monoclinic SrPb5Te6 (space group C2/m, No. 12) ((010)-plane biaxial strain: +1.5%) was studied in r²SCAN+rVV10, where its energy relative to the unstrained cell equals 3.892 meV/atom and its mean in-plane stress, positive in tension equals 1.165 GPa.
orthorhombic BiF3 (space group Cmcm, No. 63) was studied in LDA, where its volume equals 13.0 Å³/atom. As measured, BiF3 (Fm-3m) has a volume of 12.09 Å³/atom (295 K, diffraction).
Within PET-OMat-S (machine-learned potential), rhombohedral Y2Pt3Si (space group R-3m, No. 166) (remark: without LO-TO splitting) is found to have a top optical phonon of 261 cm-1.
tetragonal ordered Sr0.5Ca0.5MoO4 (space group I-4, No. 82) was studied in PBEsol+U, where its hole mass (harmonic mean over directions) equals 2.313 m_e.
Within GGA-PBEsol, CsPbO6I (space group P312) (at 10 GPa) is found to have a static permittivity of 9.3.
cinnabar-type HgO was studied in r²SCAN+D4, where its calculated smallest direct gap equals 1.806 eV.
hexagonal Zr2Si (space group P-62m, No. 189) was studied in GGA-PBEsol, where its phonon-limited resistivity at 300 K equals 49.0 μΩ cm. When Zr2Si (tetragonal, I4/mcm) is measured, the resistivity is 49.4 μΩ cm.
beta-PbO2 (-1.5% [100] uniaxial strain) was studied in MACE-MPA-0 (machine-learned potential) (remark: without LO-TO splitting), where its top optical phonon equals 601 cm-1. Experimentally, unstrained PbO2 (P42/mnm) has a highest zone-centre phonon of 653 cm⁻¹ (Raman).
half-Heusler NbRhSn (+0.75% [111] uniaxial strain) was studied in OFR2, where its energy relative to the unstrained cell equals 0.582 meV/atom and its uniaxial stress, positive in tension equals 1.394 GPa.
Within GGA-PBEsol, orthorhombic TiRu2RhAl2 (space group Cmmm, No. 65) (+1.2% [010] uniaxial strain) is found to have a volume of 13.6 Å³/atom.
tetragonal In2AlP2As (space group I-4m2, No. 119) ((001)-plane biaxial strain: -1.6%) was studied in PET-OMAD-S+D3(BJ) (machine-learned potential) (remark: without LO-TO splitting), where its top optical phonon equals 421 cm-1.
NaHS (space group P21/m) was studied in LDA, where its volume equals 15.7 Å³/atom.
Within r²SCAN, trigonal MgBeZn2Se4 (space group P3m1, No. 156) is found to have a density of 4.482 g/cm³, a mean distance to the nearest neighbour of 2.388 Å, a lattice constant a of 3.957 Å, a lattice constant c of 13.12 Å and a mean distance from the Se site to its 4 nearest neighbours of 2.437 Å.
orthorhombic WAlO4 (space group Cmmm, No. 65) was studied in mBEEF, where its calculated band gap equals 0.00 eV.
Within MACE-MPA-0 (machine-learned potential), tetragonal W2Co (space group I4/mcm, No. 140) is found to have a lowest optical phonon at the zone centre (negative if imaginary) of 58.71 cm⁻¹.
tetragonal CuZn2GaTe4 (space group I-42m, No. 121) (under biaxial strain of +1.6% in the (100) plane, other dimensions fixed) was studied in GGA-PBEsol, where its lowest optical phonon at the zone centre (negative if imaginary) equals 57.01 cm⁻¹.
Within MACE-MPA-0 (machine-learned potential), ScAsO4 (space group I41/a) is found to have a lowest optical phonon at the zone centre (negative if imaginary) of 162.7 cm⁻¹.
tetragonal YNi2Ga2C (space group P4/mmm, No. 123) was studied in MACE-MPA-0 (machine-learned potential), where its shear modulus (Hill average) equals 55.78 GPa, its Young's modulus (Hill average) equals 143.7 GPa, its elastic constant C11 equals 189.5 GPa, its elastic constant C12 equals 71.09 GPa, its elastic constant C13 equals 75.85 GPa and its elastic constant C33 equals 194.9 GPa.
monoclinic Co2NiGe3 (space group C2/m, No. 12) was studied in BEEF-vdW, where its volume equals 13.2 Å³/atom.
Within PET-MAD-S 1.6 (machine-learned potential), BaMgPt2Zn (space group I-4m2) is found to have a shear modulus (Hill average) of 28.60 GPa, a Young's modulus (Hill average) of 75.98 GPa, an elastic constant C11 of 109.6 GPa, an elastic constant C12 of 43.42 GPa, an elastic constant C13 of 62.98 GPa and an elastic constant C33 of 108.4 GPa.
Ca4NAsTe (space group Cmcm) was studied in SOGGA11, where its mean electron mass equals 0.32 m_e.
Within r²SCAN, monoclinic HfO2 (space group C2/m, No. 12) is found to have a lattice constant a of 6.068 Å, a lattice constant b of 8.866 Å, a lattice constant c of 5.678 Å, a density of 8.033 g/cm³, a mean distance to the nearest neighbour of 2.048 Å and a β of the conventional cell of 121.3 °. Experimentally, HfO2 (tetragonal, P42/nmc) has a density of 10010 kg/m³, or 10.01 g/cm³.
Within PBE0, monoclinic SiO2 (space group C2, No. 5) (+0.75% [100] uniaxial strain) is found to have a calculated band gap of 8.31 eV. In the lab, unstrained SiO2 (quartz, P3121) shows a band gap of 9.0 eV (approximate).
monoclinic Sc2MoAl2Ga (space group C2/m, No. 12) was studied in GGA-PBEsol, where its density of states within about 0.4 eV of the Fermi level equals 0.724 states/eV per atom, its shear modulus (Hill average) equals 68.68 GPa, its Young's modulus (Hill average) equals 171.4 GPa, its highest zone-centre vibration of the computed cell equals 432.6 cm⁻¹, its energy of mixing from Sc2MoAl3 and Sc2MoGa3 in the R-3m structure equals -7.987 meV/atom and its Poisson's ratio (Hill average) equals 0.248.
Within r²SCAN, tetragonal IrNiSn4 (space group P4/mmm, No. 123) (remark: without LO-TO splitting) is found to have a top optical phonon of 188 cm-1.
Within r²SCAN, orthorhombic Lu2SSe2 (space group Immm, No. 71) is found to have a mean electron mass of 0.38 m_e.
Within GGA-PBEsol, tetragonal InAl2P2Sb (space group I-4m2, No. 119) is found to have a hole mass (harmonic mean over directions) of 0.207 m_e, a shear modulus (Hill average) of 34.75 GPa, a Young's modulus (Hill average) of 88.92 GPa, an elastic constant C11 of 121.7 GPa and an elastic constant C12 of 28.95 GPa.
Within r²SCAN, orthorhombic ordered Sn0.4Ge0.6 (space group Imm2, No. 44) is found to have a volume of 27.6 Å³/atom.
Within GGA-PBEsol, monoclinic ordered Ba2CuAs0.5P0.5 (space group P2/m, No. 10) (remark: doubtful) is found to have a mean electronic relative permittivity of 12.69, a mean lattice thermal conductivity at 300 K of 1.144 W/(m K), a mean lattice thermal conductivity at 300 K with a single isotope of each element of 1.146 W/(m K) and a long-wavelength refractive index (mean over directions) of 3.562.
VNbP2 (space group Pmc21) was studied in PET-MAD-S 1.6 (machine-learned potential), where its energy of formation equals -0.89 eV/atom.
Within r²SCAN, trigonal In4Al2PSb5 (space group P3m1, No. 156) is found to have a lowest optical phonon at the zone centre (negative if imaginary) of 25.35 cm⁻¹.
Within r²SCAN, orthorhombic Cu2In (space group Cmcm, No. 63) ((001)-plane biaxial strain: +1.5%) is found to have a lowest optical phonon at the zone centre (negative if imaginary) of 68.35 cm⁻¹.